- IrSi (space group P2$_{1}$3, #198): PBE average volume per atom 14 Å³ per atom [measured: IrSi (Pnma): volume 13.99 Å³/atom (diffraction)]
- rock salt MgS (space group Fm$\bar{3}$m, #225): PBEsol theoretical energy band gap 2.7 eV